Calculated properties

According to PBEsol, VNbN2 (P-6m2) has a V/N of 9.5 Å³ per atom.

At the EAM (force field) level, Al8 Cu3 Pt1 Ta4 (Immm, orthorhombic) (remark: doubtful: it relaxed to a cell whose proportions differ from the given one's by over 8%) shows a V/N of 15.8 Å³ per atom.

At the PBE level, β-HgS (F-43m) shows a V/N of 27.2 Å³ per atom. When HgS (F-43m) is measured, the volume is 25.05 Å³/atom (diffraction).

At the MACE-MPA-0 (machine-learned potential) level, Li1 Na2 O4 Sb1 (P-6m2, hexagonal) shows a V/N of 13.4 Å³ per atom.

At the PET-OMat-S (machine-learned potential) level, Al5 Co1 Ni3 Ru1 (Amm2, orthorhombic) shows a V/N of 12.3 Å³ per atom.

According to non-SCC DFTB (tight binding), β-Si3N4 (P63/m) has a V/N of 10.5 Å³ per atom. Experimentally, Si3N4 (P63/m) has a volume of 10.40 Å³/atom (295 K, diffraction).

At the MACE-MPA-0 (machine-learned potential) level, Co4 Rh1 (Immm, orthorhombic) shows a V/N of 11.8 Å³ per atom.

At the LDA level, Mn (P4132, cubic) shows a V/N of 10.2 Å³ per atom. In experiments on Mn (I-43m), the volume is 12.20 Å³/atom (diffraction).

According to Tersoff (force field), orthorhombic tridymite (SiO2) (C2221) has a V/N of 15.7 Å³ per atom. Experiment gives SiO2 (C2221) a volume of 15.08 Å³/atom (diffraction).

At the PET-MAD-S 1.6 (machine-learned potential) level, Au1 I1 In1 N1 (C2, monoclinic) shows a V/N of 24.4 Å³ per atom.

According to PBEsol, ordered Hf0.5Ti0.5Si (Pmn21, orthorhombic) has a V/N of 15.7 Å³ per atom.

At the PBE level, Ca1 F8 Mg3 (Pm-3m, cubic) shows a V/N of 11.3 Å³ per atom.